Simulation summary

[N12-SX] cubic KBaHgSb [F-43m]: median energy of the optical transitions = 2.340 eV
[PET-OMat-S+D3(BJ) (machine-learned potential)] triclinic C22H12Te4 [P-1]: volume = 12.5 Å³/atom
[HSE06] tetragonal Ru4Au5 [I4/mmm]: density of states within about 0.2 eV of the Fermi level = 0.662 states/eV per atom
[r²SCAN+D3(BJ)] C2H5N3O3 [Cc], at 2 GPa: mean electron effective mass = 2.24 m_e
[MACE-MPA-0 (machine-learned potential)] orthorhombic SrYMg4Pt2 [Amm2], +1% uniaxial strain parallel to [100]: energy relative to the unstrained cell = 0.345 meV/atom, uniaxial stress, positive in tension = 0.473 GPa
[LDA] monoclinic W2VS3Se3 [Cm], -3% (100) biaxial strain: density of states within about 0.2 eV of the Fermi level = 0.397 states/eV per atom
[GGA-PBEsol] monoclinic ordered Mg0.6Zn0.4Te [Cm], at the lattice parameters of Cd3Zn2Te5: mean distance to the nearest neighbour = 2.689 Å, mean distance from the Mg site to its 4 nearest neighbours = 2.791 Å
[rSCAN] tetragonal SrPd2GaAl [I-4m2]: density of states within about 0.2 eV of the Fermi level = 0.471 states/eV per atom
[rev-vdW-DF2] monoclinic Ta3AsS6 [P21/m]: volume = 18.6 Å³/atom
[GGA-PBEsol] cubic Mo3Cd [Pm-3n]: bulk modulus = 229 GPa
[r²SCAN] tetragonal Y4Zn4AlPb [P4/m], -0.8% (100) biaxial strain: density of states within about 0.2 eV of the Fermi level = 0.537 states/eV per atom, energy relative to the unstrained cell = 1.347 meV/atom, mean in-plane stress, positive in tension = -1.204 GPa
[MACE-MPA-0 (machine-learned potential)] triclinic Rb2K2Ag2AsP [P1], P1-type order, 67% pairs of dissimilar atoms: volume = 31.1 Å³/atom
[r²SCAN] NaAg2AlCl6 [R3], +0.8% biaxial strain in the (10-10) plane: volume = 22.4 Å³/atom
[HSE06+BSE] PbBr2 [R-3m]: refractive index at 589 nm with excitons = 2.505; vs experimental value: PbBr2 (Pnma): refractive index = 2.53 (white light)
[PET-MAD-S 1.6 (machine-learned potential)] gamma-TeO2 [P212121], +2% uniaxial strain along [001]: volume = 15.8 Å³/atom; vs experimental value: unstrained TeO2 (P212121): volume = 15.23 Å³/atom (diffraction)
[HSE06] orthorhombic Lu4AsTe3 [Cmmm]: density of states within about 0.2 eV of the Fermi level = 0.315 states/eV per atom